Measurements on BP (F-43m) find a formation enthalpy of -115 kJ/mol, or -0.598 eV per atom (give or take 0.024, from β-rhombohedral boron and white phosphorus, at 298 K, by fluorine combustion calorimetry). PBE predicts that zinc-blende BP (F-43m) has a formation energy of -0.43 eV/atom.

PET-MAD-S 1.6 (machine-learned potential) gives zirconium tungsten titanium germanide (ZrWTi₂Ge₄) (No. 119) a formation energy of -0.23 eV/atom.